Calculated properties

C2SbO3 (C2/m) by rVV10 (remark: doubtful: it relaxed to a cell whose proportions differ from the given one's by over 8%) => compression modulus 42 GPa
bcc Mo, +1.6% biaxial strain in the (111) plane, other dimensions held by GGA-PBEsol => phonon-limited basal-plane resistivity at 300 K 6.003 uOhm cm, phonon-limited resistivity along the c axis at 300 K 5.974 uOhm cm, λ_e-ph 0.446, electron mean free path λ (300 K) 11.82 nm [experiment: unstrained Mo (Im-3m): resistivity 5.2 μΩ cm (293 K), resistivity 5.17 μΩ cm (273 K); unstrained Mo (bcc, Im-3m): electron–phonon coupling constant 0.41]
V2CN (Amm2) by HSE06 hybrid DFT => V/N 9.3 Å^3/atom
Cd2Fe3Si (R-3m), +0.8% biaxial strain in the (0001) plane by PBEsol+DMFT => largest screened d-shell local moment in the paramagnetic phase 1.924 μ_B, maximum instantaneous local moment of a d shell 2.350 μ_B, quasi-particle mass in units of the bare band mass 5.210
Cu4Si (I4/m) by optB88-vdW => electronic density of states near the Fermi level (within about 0.2 eV) 0.263 states/eV per atom
La6AsP3 (Cm) by HSE06 hybrid DFT => calculated band-gap energy 0.00 eV
gamma-TiCu (P4/nmm), +2.4% biaxial strain in the (100) plane, other dimensions held by optB88-vdW => calculated band-gap energy 0.00 eV
Pd2CuSn (P4/mmm) by DFT-LDA => V/N 14.6 Å^3/atom
In3AlAs2Sb2 (Fmm2) by r2SCAN meta-GGA => V/N 30.2 Å^3/atom
Ru3Si (P4/mmm) by r2SCAN meta-GGA => calculated band-gap energy 0.00 eV
AlN (R3m) by HSE12 => calculated band-gap energy 5.52 eV [experiment: AlN (P63mc): band gap 6.0 eV (direct)]
InAl2S3 (C2/m) by PET-OMat-S+D3(BJ) (machine-learned potential) => compression modulus 26 GPa
wurtzite BAs, -1.5% uniaxial strain along [0001] by WC => V/N 13.4 Å^3/atom [experiment: unstrained BAs (F-43m): volume 13.63 Å³/atom (diffraction)]
ScLaAgCu (F-43m) by MGGAC (remark: doubtful) => average v_F 3.258 10⁵ m/s
CaIrAg (Imma) by HSE06 hybrid DFT (remark: doubtful: it includes the strain energy of another functional's geometry) => ΔE_f -0.21 eV per atom
Ti3AlCo4 (Im-3m) by AM05 => electronic density of states near the Fermi level (within about 0.4 eV) 0.977 states/eV per atom, degree of spin polarisation around E_F 15.15 %, largest local magnetic moment (spin contribution) 0.578 μ_B
MoSTe (Cm), -1.5% uniaxial strain along [010] by r²SCAN+D3(BJ) => d_max from Mo to its first coordination shell 2.731 Å, average transverse strain 0.318 %
Mg5OSe4 (I-4m2) by HSE06 hybrid DFT => V/N 22.1 Å^3/atom
Si3GeTe4I4 (P1), -0.75% biaxial strain in the (010) plane by sX-LDA => calculated min. direct gap 1.002 eV
Mg3Pt2CuGa3 (P-62m) by r²SCAN+SOC (remark: doubtful) => electronic density of states near the Fermi level (within about 0.2 eV) 0.362 states/eV per atom
Ba2GeO4 (I4/mmm), +2% uniaxial strain along [001] by r2SCAN meta-GGA => frequency of the lowest Γ-point optical mode (negative values denote imaginary frequencies) 102.1 cm⁻¹
MgNi2As2 (Fmmm) by HSE12 => calculated band-gap energy 0.00 eV
Sr3PbSe4 (P4/mmm), -1% biaxial strain in the (001) plane by r²SCAN+rVV10 => V/N 29.5 Å^3/atom
Mg4ZnO5 (R-3m) by r²SCANh => calculated min. direct gap 5.163 eV
AsF4 (P1), at 4.5 GPa by GW (G0W0 from r²SCAN) => calculated min. direct gap 8.504 eV
BaIr2Cu (R3m), -3.6% biaxial strain in the (0001) plane by PET-OMat-S (machine-learned potential) => E_strain 63.96 meV/atom, average of the two in-plane principal stresses (tension taken as positive) -12.65 GPa
CsKH2S2 (Pm), +2% biaxial strain in the (100) plane, other dimensions held by GGA-PBEsol (remark: without LO-TO splitting) => highest optical phonon frequency at Γ 2567 cm⁻¹
Li2BaCaSb2 (P-3m1) by AM05 => ΔE_f -0.94 eV per atom
KSnAs (R3m) by rMS-RPBEl => hole effective mass (harmonic mean over directions) 0.432 m_0
Co4NiPtGa6 (I4/mmm), at 10 GPa by GGA-PBEsol => V/N 11.6 Å^3/atom
Ir2CoAl3 (P4/mmm) by r²SCAN+rVV10 => V/N 12.7 Å^3/atom
ZnAl2Se4 (P-42m) by PBEsol+U => frequency of the lowest Γ-point optical mode (negative values denote imaginary frequencies) 80.96 cm⁻¹, relative permittivity ε_r (electronic contribution, averaged over directions) 6.604, n_avg (long-wavelength limit, mean over directions) 2.570, optical anisotropy Δn (n_e − n_o) -0.001